When MoP4TaTi2 (Pmm2) is calculated with DFT (r2SCAN), the volume is 15 Å³/atom.

We ran PET-OMat-S (machine-learned potential) on Cu6S2Se (I4/mmm) and found that its volume is 15 Å³/atom.

When YW2Si2C (P4/mmm) is calculated with SCAN+rVV10, the volume is 15 Å³/atom.

We ran DFT (r2SCAN) on CaCsH4Rb (I4mm) and found that its volume is 22 Å³/atom.

When ordered Hg0.25Zn0.75Se0.5Te0.5 (P3m1) is calculated with BLYP, the volume is 30 Å³/atom.

When anatase-type ZrO2 (I41/amd) is calculated with rigid-ion Morse (force field), the volume is 14 Å³/atom. Measurements on ZrO2 (P21/c) find a volume of 11.73 Å³/atom (298 K, diffraction).

When Al2CaO8Si2 (P-3) is calculated with DFT (PBEsol), the volume is 13 Å³/atom. Measurements on Al2CaO8Si2 (P-1) find a volume of 12.87 Å³/atom (diffraction).

We ran DFT (PBEsol) on B3 MgO and found that its volume is 12 Å³/atom. In experiments on MgO (Fm-3m), the volume is 9.34 Å³/atom (296 K, diffraction).